Computed values

Compound, Space group, Case, experiment, Method, Remark, Volume [Å³ per atom]
Ca-Pt-Au compound Ca₂PtAu, Amm2, -, -, DFT (PBEsol), -, 23.2
YFe₂SiGe, I4mm, -, -, HSE06 hybrid DFT, doubtful: it relaxed to a cell whose proportions differ from the given one's by over 8%, 16.5
vanadium ruthenium silicide VRu₂Si, Fm3̄m, at 7.5 GPa, -, OFR2, not the ground state, 12.4
WMo2, Cmme, -, -, DFT-LDA, -, 15.2
cadmium mercury zinc selenide CdHgZnSe₃, Cm, -, -, DFT (PBEsol), -, 26.3
Pt-Ag-Zn compound PtAg₂Zn₃, P4/mmm, -, -, HSE06 hybrid DFT, -, 15.5
SrGaB₂O₆, R3̄, -1% (0001) biaxial strain, -, PET-OMat-S (machine-learned potential), -, 11.6
C₅N₄, R3c, at 1.5 GPa, -, HSE06+D3, -, 13.2
lanthanum ruthenium indium carbide LaRu₂In₂C, P4/mmm, -, -, DFT (PBEsol), -, 17.9
indium gallium antimonide In₂GaSb₃, Imm2, -, -, vdW-DF3-opt2, -, 33.4
griceite (LiF), -, -, volume 8.17 Å³/atom (diffraction), PET-OMat-S (machine-learned potential), -, 8.4
OsOCl2, Immm, -, -, vdW-DF-cx, -, 17.7